DFT results

We ran PBE on hexagonal Cd1 Sn1 Te2 (space group P$\bar{6}$m2) (at 6 GPa) and found that its density of states within about 0.2 eV of the Fermi level is 0.446 states/eV per atom. We ran PET-OMat-S (machine-learned potential) on orthorhombic Bi1 Ga1 Pt2 (space group Pmmn) (-1% biaxial strain in the (001) plane) and found that its energy relative to the unstrained cell is 1.738 meV/atom and its mean in-plane stress, positive in tension is -1.350 GPa. When PtIn4 (space group Im-3m) is calculated with RPBE, the volume is 27.1 Å³ per atom. When a 2D slab of Pt3 S5 Se1 (+0.75% biaxial strain in its plane) is calculated with PBEsol (remark: doubtful), the electron affinity is 4.70 eV. We ran MACE-MPA-0 (machine-learned potential) on rhombohedral Ag1 Mn4 O8 (space group R$\bar{3}$m) and found that its volume is 13.6 Å³ per atom. We ran LDA on hexagonal Mo1 Re1 S2 Se2 (space group P$\bar{6}$m2) (+0.8% biaxial strain in the (0001) plane) and found that its density of states within about 0.2 eV of the Fermi level is 0.423 states/eV per atom. We ran PET-MAD-S 1.6 (machine-learned potential) on trigonal Ga1 In5 N5 Sb1 (space group P3m1) and found that its volume is 17.5 Å³ per atom. When tetragonal La1 Mg7 (space group P4/mmm) is calculated with LDA, the density of states at the Fermi level is 0.543 states/eV per atom. We ran PBE on tetragonal N1 Nb1 O1 (space group I4$_{1}$md) (+3% biaxial strain in the (001) plane) and found that its computed smallest direct gap is 1.388 eV. Experiment gives N1 Nb1 O1 (P21/c) a band gap of 2.1 eV (film). We ran PBE on MgMn6Sn6 (space group P6/mmm) (spins alternating (0001) planes) and found that its volume is 17.8 Å³ per atom. We ran rSCAN on rhombohedral ordered PbS$_{0.5}$Se$_{0.5}$ (space group R$\bar{3}$m) (remark: doubtful: it includes the strain energy of another functional's geometry) and found that its energy relative to the Amm2 structure is -39.59 meV/atom. We ran r2SCAN on orthorhombic C1 Hf4 N4 Zr1 (space group Imm2) (-2.4% biaxial strain in the (001) plane) and found that its volume is 11.4 Å³ per atom. When B2SbN (space group P-4m2) is calculated with PET-OMAD-S (machine-learned potential), the formation energy is 0.52 eV per atom. We ran MACE-MPA-0 (machine-learned potential) on orthorhombic Hg2 Se2 Sn1 Te1 (space group Immm) and found that its formation energy is -0.18 eV per atom. We ran PBEsol on hexagonal magnesium sulfide (space group P6$_{3}$mc) and found that its lowest optical phonon at the zone centre (negative if imaginary) is 59.66 cm⁻¹, its mean electronic relative permittivity is 4.117, its long-wavelength refractive index (mean over directions) is 2.029 and its birefringence (extraordinary less ordinary index) is 0.013. When MgS (Fm-3m) is measured, the refractive index is 2.271 (at 589 nm, 298 K). When MgS (rock-salt, Fm-3m) is measured, the electronic permittivity is 5.11. We ran PBE+D3 on chalcopyrite silver indium telluride and found that its lowest optical phonon at the zone centre (negative if imaginary) is 20.60 cm⁻¹.